First-principles data

Calculations on ordered Sn₀.₃₇₅Ge₀.₆₂₅ [Pm] with PBEsol0 (remark: doubtful: the step to a band edge, which was taken from another method's bands, may not hold here) yield a calculated band gap Eg of 0.56 eV. With PBE, we obtain for LaTiTaO₆ [Pna2₁] a calculated band gap Eg of 3.01 eV. Calculations on sylvite (KCl) with GW (G₀W₀@PBE) yield a calculated band gap Eg of 7.90 eV. In experiments on KCl (Fm-3m), the band gap is 8.4 eV (direct). Calculations on rocksalt HfN with LAK yield a calculated band gap Eg of 0.00 eV. In the lab, HfN (Fm-3m) shows a band gap of 0 eV (a metal, no gap). With PBEsol, we obtain for CoPtSi₂ [P2₁] (+2.25% (010) biaxial strain) a calculated band gap Eg of 0.00 eV. With SCAN, we obtain for alpha-MnTe (+2.4% (0001) biaxial strain) a calculated band gap Eg of 0.56 eV. In the lab, unstrained MnTe (NiAs type, P63/mmc) shows a band gap of 1.3 eV. Calculations on K2TaNbO6 [Pm] (-1.5% biaxial strain in the (001) plane) with HSE06@PBE yield a calculated band gap Eg of 3.58 eV. Experimentally, unstrained KTa0.5Nb0.5O3 (alloy) has a band gap of 3.6 eV. Calculations on a 2D sheet of ZrTe₅ with r²SCAN yield a calculated band gap Eg of 0.00 eV. With HSE06, we obtain for ordered CdS₀.₅Se₀.₅ [P4̄m2] a calculated band gap Eg of 1.68 eV. Calculations on SnNiPF [P4/mmm] (at 4 GPa) with HSE06 yield a calculated band gap Eg of 0.00 eV. Calculations on ordered Ta₀.₅Nb₀.₅Ru [P4/mmm] with PBEsol yield a calculated band gap Eg of 0.00 eV. With HSE06+D3(BJ), we obtain for 1T-SnSe₂ [P3̄m1] (+2% (0001) biaxial strain, out-of-plane dimension fixed) a calculated band gap Eg of 0.94 eV. In the lab, unstrained SnSe2 (1T layered hexagonal (trigonal), P-3m1) shows a band gap of 1.0 eV (optical absorption). Calculations on CaNbAsO₆ [P312] (cell parameters taken from PbNbAsO₆) with HSE06@PBE yield a calculated band gap Eg of 3.95 eV. Calculations on ordered Cd₀.₅Hg₀.₅Cl₂ [P4̄m2] with PBE+D3(BJ) yield a calculated band gap Eg of 1.89 eV. With PBE+D3(BJ), we obtain for InGaAsSb [R3m] (+3% (0001) biaxial strain) a calculated band gap Eg of 0.00 eV. With GW (G₀W₀@PBEsol), we obtain for TiSiC₂ [P6₃mc] (cell parameters taken from HfSiC₂) a calculated band gap Eg of 1.70 eV.